First-principles data

crystal & symmetry & case & method & remark & ΔHf [eV atom⁻¹] & measured \\
\hline
strontium manganese zinc fluoride (SrMnZnF6) & #163 & - & PBE+U & - & -3.27 & - \\
Co6PdGaN2 & P4/mmm & - & GGA-PBEsol & - & -0.17 & - \\
iron cobalt silicide (FeCo2Si6) & #164 & - & r²SCAN & - & -0.31 & - \\
filled skutterudite LaFe4P12 & - & - & MACE-MPA-0 (machine-learned potential) & - & -0.62 & - \\
B2NAs & R3m & - & GGA-PBE & - & 0.16 & - \\
ordered GeS0.5Se0.5 & #31 & - & GGA-PBEsol & doubtful: it includes the strain energy of another functional's geometry & -0.26 & - \\
ordered Hf0.5Ti0.5F4 & #3 & - & SevenNet-l3i5+D3(BJ) (machine-learned potential) & - & -3.53 & - \\
Na-Pb-Sn compound Na2PbSn & #194 & - & optB86b-vdW & - & -0.13 & - \\
Si3Ge2Sn & #156 & - & GGA-PBEsol & - & 0.08 & - \\
cadmium manganese zinc sulfide (CdMnZnS3) & #44 & - & PET-OMat-S (machine-learned potential) & not the ground state & -0.67 & - \\
tin tungsten molybdenum sulfide (Sn2WMoS8) & #25 & - & rVV10 & - & -0.43 & - \\
SnLa2TiO6 & R-3 & - & r²SCAN & - & -3.06 & - \\
TaTiSi2 & Cmmm & - & r2SCAN+rVV10 & doubtful: it includes the strain energy of another functional's geometry & -0.38 & - \\
lead hafnium oxide & #74 & - & LAK & doubtful: it includes the strain energy of another functional's geometry & -2.95 & - \\
lithium cobalt ruthenium oxide (Li3Co3RuO8) & #166 & - & PBE+U & - & -1.63 & - \\
hexagonal GST147 & - & - & PBE+rVV10L & doubtful: it includes the strain energy of another functional's geometry & -0.11 & formation enthalpy -135.32 kJ/mol, or -0.11687 eV/atom (layered tetradymite-like, 298 K, silver-saturated, extrapolated from 455-505 K, EMF of galvanic cells) \\
ordered Hf0.4Ti0.6N & #71 & - & GGA-PBE & - & -1.84 & - \\
2H-SiC & P63mc & started as wurtzite & SCAN & doubtful: it includes the strain energy of another functional's geometry & -0.33 & SiC (cubic, beta, F-43m): formation enthalpy -65.3 kJ/mol (298.15 K) \\
Co-Pt compound CoPt & #221 & - & GGA-PBE & - & 0.10 & CoPt (P4/mmm): formation enthalpy -25 kJ/mol (thermochemical compilation) \\
hafnium zirconium titanium nitride (HfZr3Ti2N6) & #8 & - & r²SCAN & - & -1.89 & - \\
TmVSi3 & P63/mmc & - & GGA-PBE & - & -0.50 & - \\
SnPb3Ge4 & Pmm2 & - & GGA-PBEsol & - & 0.21 & - \\
zirconium indium sulfide (Zr2InS3) & #164 & - & GGA-PBEsol & doubtful: it includes the strain energy of another functional's geometry & -1.31 & - \\
Ca-Mg compound CaMg2 & #194 & - & PET-OMat-S (machine-learned potential) & - & -0.11 & formation enthalpy -40.2 kJ/mol (Laves phase, 298 K, Sn solution calorimetry) \\